SrBi4Fe4TiO15 in Cm by r2SCAN+U -> mean atomic volume 13.5 Å3/atom
LaAgSeS in R-3m by r2SCAN+rVV10 -> mean atomic volume 25.2 Å3/atom
CeP2O7 in P2_12_12_1 by r2SCAN -> mean atomic volume 16.5 Å3/atom
(VO)2(SeO3)2·5H2O in C2/c by r2SCAN+U+rVV10 -> mean atomic volume 10.0 Å3/atom [observed: volume = 10.34 Å³/atom (120 K, diffraction)]
Na4In3RuO8 in R-3m by r2SCAN -> mean atomic volume 12.0 Å3/atom
Na3SiS3 in P2_1/c by r2SCAN -> mean atomic volume 21.6 Å3/atom
LaZrGe in I4/mmm by r2SCAN -> mean atomic volume 26.0 Å3/atom
Cs2AcNp2O7 in P21 by r2SCAN+U -> mean atomic volume 19.3 Å3/atom
KAgTiBr6 in P-31c by r2SCAN+rVV10 -> mean atomic volume 31.6 Å3/atom
Pd8Ge2Te in C2/m by r2SCAN -> mean atomic volume 15.9 Å3/atom
NaLi2IrCl6 in R3 by r2SCAN -> mean atomic volume 20.5 Å3/atom
SrCuCrSe3 in P21/m by r2SCAN -> mean atomic volume 21.9 Å3/atom
Bi2Mo2O7(TeO3)2 in P-1 by r2SCAN -> mean atomic volume 14.2 Å3/atom
Ba3Al2ThO8 in P-3m1 by r2SCAN -> mean atomic volume 16.7 Å3/atom
RbNiRuCl6 in P312 by r2SCAN+U+rVV10 -> mean atomic volume 26.8 Å3/atom
Sr2Ir2In in Immm by r2SCAN -> mean atomic volume 24.5 Å3/atom
VMo2Cr3 in Cmmm by r2SCAN -> mean atomic volume 13.4 Å3/atom
Y2CrSbO7 in Imma by r2SCAN+U -> mean atomic volume 12.0 Å3/atom
YMgNi4 in F-43m by r2SCAN -> mean atomic volume 13.9 Å3/atom
Y2RhAuAl4 in Amm2 by r2SCAN -> mean atomic volume 19.2 Å3/atom
TiCo6Zn5 in P2/m by r2SCAN -> mean atomic volume 12.2 Å3/atom
Cs2RbGaO3 in C2/m by r2SCAN -> mean atomic volume 22.4 Å3/atom
RbLiNd2Se4 in Cmcm by r2SCAN+rVV10 -> mean atomic volume 28.6 Å3/atom
MnHPO3 in P2_1/c by r2SCAN+U -> mean atomic volume 11.8 Å3/atom [observed: volume = 11.80 Å³/atom (diffraction)]